AlIn5As2Sb4 (space group P3m1), S at the Sb position (site 3 of 4), 1 in 16 | AM05 (remark: doubtful: it includes the strain energy of another functional's geometry) | substitution energy: -0.46 eV
WS2 (space group P63/mmc), sheet, 1 layer | PBE+D3(BJ) | theoretical Eg (direct): 1.926 eV [measured: bulk WS2 (P63/mmc): smallest direct gap 1.98 eV (300 K, A exciton transition energy, exciton binding not added)]
orthorhombic GeS (space group Pnma), sheet, 2 layers | vdW-DF | theoretical band gap Eg: 1.64 eV [measured: GeS (Pnma): band gap 1.6 eV (nanostructure, 60 layers, absorption edge)]
TiGeSi, (010) film, about 8 Å thick (on the ordered crystal's own axes) | PW91 | vacuum work function: 4.35 eV
FeNiB2 (iron nickel boride), thin (010)-oriented layer, about 7 Å thick (on the ordered crystal's own axes), with Pd for the outermost Fe | GGA-PBE | density of states within about 0.2 eV of the Fermi energy: 0.430 states/eV per atom | DOS spin polarization near EF: 10.02 % | max. atomic spin moment ms: 0.993 μ_B
Pb2SrBaS4O16 (space group Pm) | MACE-MPA-0 (machine-learned potential) | enthalpy of formation: -2.02 eV per atom
Hf2Ta2NbCN4 (space group Cm) | PET-OMat-S (machine-learned potential) | Debye temperature from elastic constants: 446.3 K
Ti2NbVO8 (titanium niobium vanadium oxide) (space group P1) | PET-OMat-S (machine-learned potential) | cell volume per atom: 11.3 Å³ per atom